{"formula": "rhombohedral InGa3S4", "sg": "R3m", "case": "Zn replacing Ga (Zn_Ga) (site 1 of 3), substituted fraction x = 1/12", "xc": "PBEsol+D3", "calculated widest gap near the Fermi level [eV]": 0.875, "calculated gap between filled and empty levels [eV]": 0.000}
{"formula": "rhombohedral SnSb2Te4", "sg": "R-3m", "xc": "rev-vdW-DF2", "calculated widest gap near the Fermi level [eV]": 0.253, "calculated gap between filled and empty levels [eV]": 0.253}
{"formula": "ZrSe2Br2", "sg": "C2/m", "xc": "evGW@r2SCAN", "calculated widest gap near the Fermi level [eV]": 2.645, "calculated gap between filled and empty levels [eV]": 2.645}
{"formula": "SrBe2P2", "sg": "I4/mmm", "case": "neutral P vacancy, 25-atom cell", "xc": "HSE", "calculated widest gap near the Fermi level [eV]": 1.100, "calculated gap between filled and empty levels [eV]": 0.000}
{"formula": "stibnite (diantimony trisulfide)", "case": "Au replacing Sb (Au_Sb) (5-fold site), substituted fraction x = 1/16", "xc": "rVV10", "calculated widest gap near the Fermi level [eV]": 0.464, "calculated gap between filled and empty levels [eV]": 0.464, "measured": "undoped Sb2S3 (Pnma): band gap = 1.7 eV (0 K)"}
{"formula": "Mn2Cr3GaS8", "sg": "R-3m", "case": "Fe substituting for Mn, 1 in 4", "xc": "GAM", "calculated widest gap near the Fermi level [eV]": 0.339, "calculated gap between filled and empty levels [eV]": 0.000}
{"formula": "rhombohedral FrBe2BO3F2", "sg": "R32", "case": "neutral O-site vacancy (V_O), 36 atoms/cell", "xc": "HSE", "calculated widest gap near the Fermi level [eV]": 4.784, "calculated gap between filled and empty levels [eV]": 4.784}
{"formula": "tetragonal Ba3In2O4S2", "sg": "I4/mmm", "case": "neutral O-site vacancy (V_O), 33 atoms/cell", "xc": "B3LYP", "calculated widest gap near the Fermi level [eV]": 1.387, "calculated gap between filled and empty levels [eV]": 1.387}
{"formula": "hexagonal YInO3 (yttrium indate)", "sg": "P63cm", "xc": "r²SCAN", "calculated widest gap near the Fermi level [eV]": 2.610, "calculated gap between filled and empty levels [eV]": 2.610, "measured": "band gap = 3.8 eV (powder, diffuse reflectance edge)"}
{"formula": "zinc aluminate spinel", "xc": "DD-PBE0", "calculated widest gap near the Fermi level [eV]": 7.356, "calculated gap between filled and empty levels [eV]": 7.356}
{"formula": "orthorhombic Sn2Ge3Si3", "sg": "Amm2", "case": "Al replacing Sn (Al_Sn), substituted fraction x = 1/8", "xc": "HSE", "calculated widest gap near the Fermi level [eV]": 0.430, "calculated gap between filled and empty levels [eV]": 0.000}
{"formula": "monoclinic VAl2Cl8", "sg": "C2/c", "xc": "sX-LDA", "calculated widest gap near the Fermi level [eV]": 5.171, "calculated gap between filled and empty levels [eV]": 5.171, "largest spin moment on one atom [μB]": 2.745}